| crystal | space group | case | functional | remark | result | lab value |
|---|---|---|---|---|---|---|
| PbGe2Br6 | - | neutral Pb-on-Ge antisite in a sheet, 27-atom cell | PBEsol | - | thickness between the outermost atoms 3.548 angstrom; average nearest-neighbor outward relaxation at the defect site 0.195 angstrom; maximum change in position of a host atom 0.252 angstrom | - |
| cubic Cu3Pt | Pm-3m | Be(Pt), site fraction 1/8 | HSE06 | doubtful: it includes the strain energy of another functional's geometry | ΔE_sub 0.7 eV | - |
| (100)-oriented orthorhombic Ga2In3As3Sb2 surface | Imm2 | thickness t = 8.6 Å | LDA | - | calculated direct gap Eg,dir 0.522 eV | - |
| orthorhombic CdBa2Sb2 | Ibam | - | SOGGA | - | calculated largest gap near EF 0.259 eV; calculated HOMO-LUMO gap 0.259 eV | - |
| triclinic SiO2 | P1 | Nb(Si) (site 2 of 4), site fraction 1/16 | HSE06 | doubtful: it includes the strain energy of another functional's geometry | ΔE_sub 2.5 eV | - |
| (10-11)-oriented rhombohedral AlGa2Ca4 surface | R-3m | thickness t = 13.1 Å | MACE-MPA-0 (machine-learned potential) | - | surface energy γ 0.7 J m⁻² | - |
| InGa2AlAs4 | I-4 | neutral In vacancy, 40-atom cell, from the pure elements | PET-OMat-S (machine-learned potential) | - | formation enthalpy 3.0 eV | - |
| tetragonal ZnCo2Rh9 | P4/mmm | v(Rh)⁰ (site 1 of 4), 48-atom simulation cell, with respect to the elemental phases | r2SCAN+rVV10 | doubtful: it includes the strain energy of another functional's geometry | formation enthalpy 1.8 eV | - |
| (10-10)-oriented trigonal Sn6PdBa2 surface | P-3m1 | thickness t = 17.8 Å | HSE12s | - | D(E) averaged from about 0.2 eV below to about 0.2 eV above EF 0.292 states/eV per atom | - |
| orthorhombic OsSi2 | Cmce | Mn(Os) (site 2 of 2), site fraction 1/8 | PBEsol | - | total spin moment per cell 1 μB; highest spin moment of any atom 1.063 μB | - |
| orthorhombic Pd2NiV4 | Cmmm | - | r2SCAN | - | mean nearest-neighbour (NN) distance of palladium for a coordination number of 12 2.634 angstrom | - |
| monoclinic BaSe2O5 | C2/c | sheet, 1L | r2SCAN+rVV10 | - | EA 2.8 eV | - |
| AuAg2Sn | I-4m2 | - | optB88-vdW | - | D(E) averaged from about 0.4 eV below to about 0.4 eV above EF 0.257 states/eV per atom | - |
| orthorhombic GaIrSc | Pnma | Ge(Ga), site fraction 1/8 | r2SCAN | - | a-axis lattice constant 6.378 angstrom; b-axis lattice constant 4.273 angstrom; cell parameter along the c axis 7.458 angstrom; average distance from the impurity site to the 4 nearest atoms 2.514 angstrom; relative variation of the volume per atom -0.110 % | - |
| monoclinic GeBi2Se4 | Cm | - | r2SCAN+rVV10 | - | effective mass of electrons 0.60 m_0 | - |
| monoclinic TaTi3C | C2/m | B(C), site fraction 1/6 | r2SCAN | - | ΔE_sub 1.4 eV | - |
| Mg5Ag4Cu | P4/mmm | (110) surface, 9.1 Å film | PET-OMat-S (machine-learned potential) | - | surface energy γ 0.8 J m⁻² | - |
| FeSi-type RuSi | P213 | - | HSEsol | - | calculated largest gap near EF 0.746 eV; calculated HOMO-LUMO gap 0.746 eV | band gap 0.31 eV (activated resistivity) |
| (11-20)-oriented rhombohedral CuAgBa2 surface | R3m | thickness t = 9.2 Å | HSE06 | - | work function φ 2.5 eV | - |
| 2H-SnS2 | - | Au(Sn), site fraction 1/9 | LDA | doubtful | total spin moment per cell 0.333 μB; highest spin moment of any atom 0.101 μB | - |
| stannite ZnCu2GeSe4 | I-42m | Cr(Cu), site fraction 1/8 | PBEsol+DMFT | - | largest persistent d-electron local moment in the paramagnet 4.673 μB; max. instantaneous d moment 4.710 μB | - |
| (010)-oriented monoclinic La3NPBi surface | P2_1/m | thickness t = 8.6 Å | r2SCAN+SOC | - | EA 2.2 eV | - |
| monoclinic Sn3WS5Se3 | Cm | v(Se)⁰ (site 2 of 3), calculated in a cell of 24 atoms | r2SCAN | - | average nearest-neighbor outward relaxation at the defect site 0.034 angstrom; maximum change in position of a host atom 0.216 angstrom | - |
| monoclinic MnScF5 | C2/c | - | r2SCAN | - | highest spin moment of any atom 4.341 μB | - |